## ordered W$_{0.5}$Mo$_{0.5}$Si$_{2}$ [P$\bar{1}$]
GGA-PBEsol results
volume per atom: 13 Å³/atom

## VO$_{2}$ [Pnma]
PET-OMat-S (machine-learned potential) results
remark: doubtful: it relaxed to a cell whose proportions differ from the given one's by over 8%
volume per atom: 17 Å³/atom
experiment: VO2 (P21/c): volume = 9.84 Å³/atom (diffraction)

## GeSiN2O [P21], neutral O vacancy, 30-atom cell, from the pure elements
GGA-PBEsol results
formation energy E$_{f}$: 4.4 eV

## Ga$_{6}$Te$_{3}$SeS$_{2}$, 2D form
GGA-PBEsol results
remark: doubtful: the cell and its end members may not have kept one structure
mixing energy relative to isostructural Ga$_{2}$TeSe and Ga$_{2}$TeS sheets: -1.612 meV atom⁻¹

## hexagonal LiO [P6$_{3}$/mmc]
GGA-PBE results
static dielectric constant ε$_{0}$: 10

## ordered Ta$_{0.5}$Nb$_{0.5}$C(0 1 0) slab [C2/m], 4.7-Å-thick slab
GGA-PBE results
surface formation energy: 3.3 J/m^2

## CuPt-ordered GaAs$_{0.5}$Sb$_{0.5}$, neutral V$_{\mathrm{Sb}}$ center, 52-atom host supercell, chemical potentials taken from the elemental phases
GGA-PBE results
formation energy E$_{f}$: 2.2 eV

## CoVB$_{2}$(1 0 0) slab [I$\bar{4}$m2], 4.4-Å-thick slab
GGA-PBEsol results
average nearest-neighbor distance: 1.925 Å
slab thickness between the outermost nuclei: 2.848 Å
closest atom–atom distance: 1.739 Å